Within QSGW with the vertex, alpha-GeTe (R3m) is found to have a QP energy gap at the vertex-corrected QSGW level of 0.79 eV and a minimum direct band gap from QSGW with vertex corrections of 0.98 eV. When it is measured, the optical gap is 0.8 eV (crystalline, approximate absorption edge, probably Burstein-shifted above the true gap).
AlGeSe (R$\bar{3}$m) was studied in QSGW with the vertex, where its QP energy gap at the vertex-corrected QSGW level equals 1.76 eV and its minimum direct band gap from QSGW with vertex corrections equals 1.76 eV.
Within QSGW with the vertex, cubic antiperovskite SnCa$_3$O is found to have a QP energy gap at the vertex-corrected QSGW level of 0.65 eV and a minimum direct band gap from QSGW with vertex corrections of 0.65 eV.
WYN$_2$ (P$\bar{1}$) was studied in QSGW with the vertex, where its QP energy gap at the vertex-corrected QSGW level equals 0.58 eV and its minimum direct band gap from QSGW with vertex corrections equals 0.84 eV.
Within QSGW with the vertex, Rb2TiTeO6 (Fm-3m) is found to have a QP energy gap at the vertex-corrected QSGW level of 3.33 eV and a minimum direct band gap from QSGW with vertex corrections of 3.37 eV.
HgMgSe$_2$ (Pmn2$_1$) was studied in QSGW with the vertex, where its QP energy gap at the vertex-corrected QSGW level equals 1.79 eV and its minimum direct band gap from QSGW with vertex corrections equals 1.83 eV.
CdBe4Te5 (I-4) was studied in QSGW with the vertex, where its QP energy gap at the vertex-corrected QSGW level equals 3.34 eV and its minimum direct band gap from QSGW with vertex corrections equals 3.77 eV.
β-platinum(IV) oxide was studied in QSGW with the vertex, where its QP energy gap at the vertex-corrected QSGW level equals 1.88 eV and its minimum direct band gap from QSGW with vertex corrections equals 1.99 eV. In the lab, PtO2 (P-3m1) shows a band gap of 1.3 eV (film, optical).